DFT results

- (110)-oriented ordered Mg0.75Zn0.25S surface (No. 123), 10.2 Å thick film: LDA ionization potential (IP) 5.47 eV
- MnP-type PdSi (Pnma): MACE-MPA-0 (machine-learned potential) volume 14.7 Å3/atom [experiment: volume 14.51 Å³/atom (diffraction)]
- (010)-oriented SnGe2Te3 surface (No. 8), 6.5 Å thick film: GGA-PBE avg. NN distance r_NN 2.767 Å, film thickness t from the outermost nuclear positions 4.353 Å, minimum interatomic distance 2.580 Å
- (110)-oriented fluorite CdF2 surface (No. 225), 5.8 Å thick film: GGA-PBEsol ionization potential (IP) 7.20 eV [experiment: CdF2 (Fm-3m): ionisation energy 11.7 eV (photoemission threshold, UPS)]
- Si2CGe (Pmn21), In substituting for Si (3-fold site), 12.5% In: RPBE density of electronic states g(E) within roughly 0.4 eV on either side of the Fermi level 0.093 states/eV per atom
- (110)-oriented CuAu-type PtNi surface, 3.8 Å thick film: SevenNet-0 (machine-learned potential) surface formation energy 2.00 J/m²
- Nb3Cr3Ga2 (No. 155): GGA-PBEsol density 8.354 g/cm³, avg. NN distance r_NN 2.486 Å, a-axis lattice constant 6.885 Å, unit-cell edge length c 8.341 Å, average bond length from Cr to its 14 closest atoms 2.815 Å, average bond length from Nb to its 14 closest atoms 2.823 Å
- MoFe (Cmme), (010) surface, 8.3 Å film: GGA-PBEsol avg. NN distance r_NN 2.501 Å, film thickness t from the outermost nuclear positions 6.296 Å, minimum interatomic distance 2.418 Å
- (110)-oriented cubic K3Sb surface, 11.9 Å thick film: HSE06@PBE ionization potential (IP) 2.94 eV [experiment: K3Sb (phase not stated): ionisation energy 2.6 eV (film, photoelectric threshold energy, photoemission threshold)]
- beta-Si3N4, neutral nitrogen vacancy (V_{N}) (site 1 of 2), supercell of 28 atoms, under nitrogen-rich conditions: MACE-MPA-0 (machine-learned potential) defect formation energy 4.57 eV
- (11-20)-oriented wurtzite MgO surface, 13.2 Å thick film: LDA electron affinity χ 2.91 eV [experiment: MgO (Fm-3m): electron affinity 1 eV]
- NbW3S5Se3 (No. 8): PBE+D3(BJ) (remark: doubtful) density of electronic states g(E) within roughly 0.4 eV on either side of the Fermi level 0.254 states/eV per atom
- Hf2ZrSnO8 (P1): GGA-PBEsol average bond length from Sn to its 7 closest atoms 2.183 Å
- SiPb (P63mc), Sb substituting for Pb, 1 in 18: GGA-PBE ΔE_sub -0.08 eV
- TiNbGe4 (No. 22): r²SCAN a-axis lattice constant 5.019 Å, unit-cell edge length b 8.682 Å, unit-cell edge length c 8.821 Å, density 7.452 g/cm³, avg. NN distance r_NN 2.628 Å, average bond length from Nb to its 10 closest atoms 2.800 Å
- TaW6 (No. 12): LDA (remark: doubtful: it includes the strain energy of another functional's geometry) enthalpy of formation -0.06 eV/atom
- Ti2Pt2GeSi (No. 160): GGA-PBEsol compression modulus 174 GPa
- (100)-oriented InAl2SbAs2 surface (No. 44), 10.5 Å thick film: LDA surface formation energy 0.71 J/m²
- CoPt (Pmma), (001) surface, 13.7 Å film: AM05 magnetic moment 1.17 μ_B/atom
- TaMo3Se8 (No. 8), free-standing 2D crystal, 2 layers thick: LDA electron work function 5.64 eV
- (100)-oriented TiWO5 surface (No. 31), 5.7 Å thick film: GGA-PBEsol surface formation energy 0.66 J/m²
- (110)-oriented LiRuGa2 surface (No. 225), 10.7 Å thick film: GGA-PBE avg. NN distance r_NN 2.578 Å, film thickness t from the outermost nuclear positions 9.014 Å, minimum interatomic distance 2.512 Å
- (0001)-oriented LaAu3 surface (No. 194), 7.1 Å thick film: vdW-DF-cx (remark: doubtful) density of electronic states g(E) within roughly 0.2 eV on either side of the Fermi level 0.321 states/eV per atom
- Ba2HfZrO6 (No. 123): revPBE calculated E_gap 3.23 eV
- AlPO4 (No. 4): HSE06@PBE calculated minimum direct band gap 7.239 eV
- Ru4RhCoAl6 (No. 99), gallium-on-aluminum substitution (Ga_{Al}) (next to 6 Al, 2 Co, 2 Rh and 4 Ru), 16.7% Ga-doped: GGA-PBEsol (remark: doubtful) density of electronic states g(E) within roughly 0.4 eV on either side of the Fermi level 0.550 states/eV per atom
- (010)-oriented Ta2O5 surface (No. 59), 13.0 Å thick film: GGA-PBEsol electron affinity χ 4.75 eV [experiment: Ta2O5 (phase not stated): electron affinity 3.3 eV]
- Ge2SSe (Pmc21), sheet, 2 layers: HSE06@PBE calculated minimum direct band gap 1.717 eV [experiment: bulk Ge2SSe (alloy, Pnma): smallest direct gap 1.38 eV (polarised absorption and photoreflectance)]
- Cu2WP2Cl2 (No. 42), free-standing 2D crystal, 3 layers thick: SevenNet-0+D3(BJ) (machine-learned potential) cleavage energy E_cl 0.46 J/m²
- (001)-oriented ordered Zr0.2Ti0.8N surface (No. 87), 4.3 Å thick film: r²SCAN (remark: doubtful: it includes the strain energy of another functional's geometry) surface formation energy 1.44 J/m²
- (0001)-oriented Ge surface (No. 194), 5.0 Å thick film: LDA (VWN) (remark: doubtful: it includes the strain energy of another functional's geometry) surface formation energy 0.41 J/m² [experiment: Ge (Fd-3m): surface energy 1.06 J/m² ({111} implied)]
- MgCdZn2S4 (R3m), (11-20) surface, 5.9 Å film: vdW-DF-cx (remark: doubtful: it includes the strain energy of another functional's geometry) surface formation energy 0.68 J/m²